Computed values

SrZn2SnGe (I4mm), constrained to the SrZn2GaGe lattice / r²SCAN / mean distance to the closest neighbouring atom: 2.688 angstrom / average distance from the Sn site to its 5 nearest neighbors: 2.623 angstrom
GeSi3 (Pmmn) / HSE06 / theoretical band gap: 1.1 eV
Ba2Mg2As2O (I4/mmm) / r²SCAN / ΔHf: -1.6 eV per atom
Be2CdZn3Te6 (P3m1) / HSE06 / theoretical band gap: 2.2 eV
Zr5Ni3 (P4/mmm), constrained to the Ti5Ni3 lattice / WC / theoretical band gap: 0.0 eV
Hf2N (dihafnium nitride) (P-3m1) / MACE-MPA-0 (machine-learned potential) (remark: without LO-TO splitting) / highest phonon wavenumber at q = 0 (without LO–TO splitting): 451 cm⁻¹
L12 Fe3Ga (Pm-3m), [001], [110] shear strain component = +4.5% / LDA / theoretical band gap: 0.0 eV
Pb5S3Se2 (C2/m) / PBEsol (remark: doubtful) / average electron effective mass: 0.13 mₑ
AgNaSn2I6 (R3) / r²SCAN (remark: without LO-TO splitting) / highest phonon wavenumber at q = 0 (without LO–TO splitting): 142 cm⁻¹
omega-Nb (P6/mmm), +3% uniaxial strain along [1-100] / PBEsol / V/N: 18 Å³/atom [experiment: unstrained Nb (Im-3m): volume = 17.98 Å³/atom (diffraction)]
Bi4Se2S (R-3m), at 4.5 GPa / r2SCAN+D3(BJ) (remark: without LO-TO splitting) / highest phonon wavenumber at q = 0 (without LO–TO splitting): 230 cm⁻¹
Ba2Bi2O7 (Imma) / HSE06 / theoretical smallest valence-to-conduction band gap at the same k-point: 1.809 eV
Ag8Al (I4/mmm), (110) plane strained biaxially by -1.5% / LDA / theoretical band gap: 0.0 eV
ZrPdSi (P-6m2) / HSE06 / V/N: 16 Å³/atom
CsNaMoCl6 (P312) / MVS / electronic density of states near the Fermi level (within about 0.2 eV): 0.828 states/eV per atom / spin polarization near the Fermi level: 100 % / maximum spin magnetic moment on a single atom: 1.790 μB
Li2ZnSnS4 (I-42m) / LDA / average electron effective mass: 0.24 mₑ